Formula, Case, Functional, Computed E_gap [eV], experimental value
scheelite lanthanum niobate(001) surface, slab thickness = 8.8 Å, PBE0@PBE, 6.7, "bulk LaNbO4 (monoclinic fergusonite, C2/c): band gap 4.35 eV (powder, UV-vis diffuse reflectance)"